| formula | space group | system | functional | remark | calculated VBM–CBM gap [eV] | observed |
|---|---|---|---|---|---|---|
| Ga2GeTe | R3m | (11-20) surface, 6.2 Å film | DFT (PBE) | - | 0.00 | - |
| SnSi3 | Pmn21 | - | HSE06@PBE | - | 0.73 | - |
| (112̄0)-oriented AlAsGa₂P₂ surface | P3m1, #156 | thickness t = 5.9 Å | HSE06@PBE | - | 0.99 | - |
| (112̄0)-oriented N₂SiZn surface | P3m1, #156 | thickness t = 9.1 Å | GLLB-SC | - | 2.64 | - |
| spinel In₂MgS₄ | - | - | HSE06@PBE | - | 2.70 | - |
| CdMg₂O₆Zn₃ | R3, #146 | - | PW91 | - | 1.31 | - |
| ordered Al₀.₇₅Ga₀.₂₅P₀.₇₅As₀.₂₅ | Cm, #8 | - | HSE06@PBE | - | 2.19 | - |
| (010)-oriented ordered Sn₀.₅Si₀.₅O₂ surface | Cmmm, #65 | thickness t = 16.1 Å | rev-vdW-DF2 | - | 1.58 | - |
| CsKSe₃ | Cmc2₁, #36 | - | DFT (PBE) | - | 0.78 | - |
| ordered In₀.₅Al₀.₅As₀.₅Sb₀.₅ | R3m, #160 | - | PBE0 | - | 1.26 | - |
| rock-salt OZn | - | - | HSE06+D4 | - | 2.47 | OZn (hexagonal): band gap 3.3 eV (4 K, direct) |
| ZrTiW12 | Cmmm | - | PW91 | - | 0.00 | - |
| Al₃As₂P | Imm2, #44 | - | HSE06 hybrid DFT | - | 2.16 | - |
| (112̄0)-oriented CNNbTi surface | P3m1, #156 | thickness t = 8.9 Å | DFT (PBE) | doubtful: so small a gap may close between the k-points | 0.02 | - |
| CdHgS2 | P3m1 | (11-20) surface, 6.2 Å film | DFT (PBE) | - | 1.67 | - |
| wurtzite CdTe | P63mc | (10-10) surface, 4.0 Å film | r2SCAN meta-GGA | - | 2.16 | CdTe (P63mc): band gap 1.47 eV (film, UV-Vis absorption) |